Computed values

PBEsol gives Sn2Au2CuAg3 [Amm2, No. 38] (in the unit cell of Ag3CuNi2Sn2) a ρ(300 K) of 8 uOhm cm. LDA predicts that PtRh2Co [I-4m2, No. 119] has a net magnetic moment μ of 0.6 Bohr magnetons per atom. PBEsol predicts that LuBaO6Br [P312, No. 149] has a second-order elastic constant C33 of 90.31 GPa, a second-order elastic constant C44 of 30.72 GPa, a Poisson's ratio νH in the Hill approximation of 0.325, an aggregate compressional wave velocity VP of 4.667 km/s, a S-wave velocity of the polycrystalline material of 2.378 km/s and an elastic Debye temperature θD of 318.5 K. Experimentally, InCa2SbO6 (P21/c) has a band gap of 4.5 eV (powder, diffuse reflectance). RS-DDH gives InCa2SbO6 [C2/m, No. 12] a computed band gap of 4.7 eV. vdW-DF-cx gives HfPb2 [P21/m] a computed band gap of 0.0 eV. HSE06 predicts that ZnCs4Sb2 [R-3m, No. 166] (in the unit cell of Fr4ZnSb2) has a computed lowest direct bandgap of 1.483 eV. SCAN+rVV10 gives CdZn2O3 [Immm, No. 71] an E_form of -1.4 eV/atom. PBEsol predicts that Au2GeSSe2 [Cmc2_1, No. 36] has a mh* (harmonic average over directions) of 0.774 mₑ. Experimentally, MgTe (zincblende, F-43m) at ambient pressure has a band gap of 3.4 eV (direct, low temperature). HSE06 gives MgTe [P4_2/mnm, No. 136] (pressurized to 2 GPa) a computed lowest direct bandgap of 3.467 eV. r2SCAN gives Cu2MgSr [R-3m, No. 166] an ab-plane ρ × λ of 10.21 10⁻¹⁶ Ω m² and a ρ0λ along c of 22.42 10⁻¹⁶ Ω m². N12 gives Ca3Se2Te [P-3m1, No. 164] an elastic Debye temperature θD of 295.9 K. r2SCAN predicts that ZnHgMg2S4 [P3m1, No. 156] (pressurized to 2 GPa) has a wavenumber of the lowest-lying optical phonon at the Brillouin zone centre (negative if imaginary) of 25.38 cm⁻¹, an orientationally averaged electronic relative permittivity εr,∞ of 5.038 and an isotropically averaged refractive index n(λ → ∞) of 2.244.